Computed values

GLLB-SC predicts that ordered Ge0.25Si0.75 (P-4m2) has a theoretical minimum direct energy gap of 0.948 eV.
DFT-PBEsol gives W7Ta (Im-3m) a mean atomic volume of 15.9 Å3/atom.
DFT-r2SCAN predicts that CuLi3 (Pm-3m) has a lowest zone-center optical phonon frequency (negative if imaginary) of 188.0 cm⁻¹, an electron-phonon coupling constant λ of 0.495 and a 300 K electron mean free path of 7.936 nm.
DFT-r2SCAN predicts that Ru2CuAl (I-4m2) has a ΔE_f of -0.11 eV/atom.
PBE+U predicts that Cu3La2AlO6 (C2/m) has a mean atomic volume of 15.5 Å3/atom.
DFT-PBE predicts that AlB2-type ZrB2 (P6/mmm) has an electronic DOS in a window of about ±0.2 eV centered on the Fermi energy of 0.098 states/eV per atom, a direction-averaged Drude plasma frequency of 4.416 eV, a Drude plasma frequency for light polarized in the basal plane of 4.480 eV, a c-axis unscreened plasma energy of 4.285 eV, a ρ_0λ averaged over transport directions of 23.10 10⁻¹⁶ Ω m² and a basal-plane ρλ of 22.42 10⁻¹⁶ Ω m².
Measurements on SrO (Fm-3m) find a band gap of 6.0 eV. HSE06@PBE predicts that B1 SrO has a theoretical electronic band gap of 5.01 eV.
DFT-PBEsol predicts that rock-salt BaTe has a hole effective mass m_h* harmonically averaged over directions of 0.364 m0, a VRH shear modulus G of 17.87 GPa, a Young's modulus E in the Hill approximation of 45.25 GPa, a c11 of 78.72 GPa and a c12 of 8.99 GPa.
DFT-PBEsol predicts that HfTaVC2 (R3m) has a lowest zone-center optical phonon frequency (negative if imaginary) of 84.98 cm⁻¹, a basal-plane resistivity due to electron-phonon scattering at room temperature of 49.71 μΩ-cm, a c-axis resistivity due to electron-phonon scattering at room temperature of 53.64 μΩ-cm and a 300 K electron mean free path of 6.894 nm.
DFT-PBEsol gives alpha-quartz SiO2 (P3121) (+2% biaxial strain in the (0001) plane, other dimensions held) a ⟨d_NN⟩ of 1.622 Å, a shortest Si–X distance (X in the first shell) of 1.622 Å and a d_max from Si to its first coordination shell of 1.624 Å.
Experiment gives ZnO (P63mc) a volume of 11.90 Å³/atom (298 K, diffraction). revPBE+D3(BJ) predicts that ZnO (F-43m) has a mean atomic volume of 12.1 Å3/atom.
In the lab, Cs2AgBiCl6 (Fm-3m) shows a band gap of 2.77 eV (cubic double perovskite, powder, optical absorption). MS2 gives Cs2AgBiCl6 double perovskite (Fm-3m) a theoretical electronic band gap of 1.95 eV.
DFT-PBEsol gives L11 PtCu (R-3m) a c13 of 144.2 GPa, a c33 of 361.8 GPa, a c44 of 62.16 GPa, a Hill-averaged Poisson ratio of 0.328, a polycrystalline longitudinal elastic wave velocity v_l of 4.674 km/s and a transverse sound velocity v_t of the polycrystalline aggregate of 2.367 km/s.
DFT-PBEsol gives TaZrHf2N4 (I-4m2) a ρ(300 K) of 23.0 μΩ-cm.
GW (G0W0@PBEsol) gives PtZrGe (F-43m) a theoretical minimum direct energy gap of 2.411 eV.
PET-OMAD-S (machine-learned potential) gives B3N2P (I-4m2) a bulk modulus of 260 GPa.
DFT-PBEsol gives ordered AlP0.5Sb0.5 (P-4m2) a unit-cell parameter a of 4.101 Å, a cell parameter along the c axis of 5.814 Å, a ρ_calc of 3.510 g/cm3, a ⟨d_NN⟩ of 2.470 Å, a shortest P–X distance (X in the first shell) of 2.423 Å and a d_max from P to its first coordination shell of 2.423 Å.
Experimentally, BN (F-43m) at ambient pressure has a Debye temperature of 1860 K (calorimetric, T→0 limit from published cryogenic heat capacities). Experimentally, BN (cubic, F-43m) at ambient pressure has a Poisson's ratio of 0.12 (polycrystal, 298 K). Experimentally, BN (zinc blende, F-43m) at ambient pressure has a transverse speed of sound of 11200 m/s (orientational average, inelastic X-ray scattering). Experimentally, BN (zincblende, F-43m) at ambient pressure has a longitudinal speed of sound of 16420 m/s (orientational average, from measured elastic moduli). DFT-PBEsol predicts that c-BN (under an applied pressure of 8 GPa) has a Hill-averaged Poisson ratio of 0.134, a polycrystalline longitudinal elastic wave velocity v_l of 16.29 km/s, a transverse sound velocity v_t of the polycrystalline aggregate of 10.59 km/s and a θ_D from elastic constants of 1930 K.
PBE+D4 predicts that wurtzite InN (P63mc) (under uniaxial strain of +1% in the [0001] direction) has a ΔE vs. the undeformed cell of 0.767 meV per atom and a uniaxial tensile stress (negative in compression) of 1.750 GPa.
DFT-r2SCAN gives cubic BiK3 (keeping the K3Sb lattice) (remark: doubtful) a hole effective mass m_h* harmonically averaged over directions of 0.421 m0.
Experimentally, unstrained SiC (F-43m) has a volume of 10.35 Å³/atom (diffraction). GFN1-xTB (tight binding) predicts that 3C-SiC (F-43m) (under uniaxial strain of -1% in the [001] direction) has a mean atomic volume of 11.2 Å3/atom.
Measurements on NbLaO4 (C2/c) find a = 5.558, b = 11.529, c = 5.201 Å (monoclinic fergusonite, 300 K, I2/a setting, powder XRD, on the paper's own axes) and a density of 5.906 g/cm³ (monoclinic, powder, X-ray density, XRD unit cell). DFT-r2SCAN predicts that fergusonite NbLaO4 has a unit-cell parameter a of 7.373 Å, a lattice parameter b of 11.54 Å, a cell parameter along the c axis of 5.225 Å, a ρ_calc of 5.877 g/cm3, a ⟨d_NN⟩ of 1.974 Å and a β (conventional cell) of 131.2 °.
DFT-r2SCAN predicts that TaNb2 (I4/mmm) has a mean atomic volume of 18.0 Å3/atom.
Experimentally, In (I4/mmm) at ambient pressure has a bulk modulus of 41.1 GPa (300 K). PET-OMAD-S (machine-learned potential) predicts that body-centered tetragonal In (under an applied pressure of 4 GPa) (remark: doubtful: it relaxed to a cell whose proportions differ from the given one's by over 8%) has a bulk modulus of 60 GPa.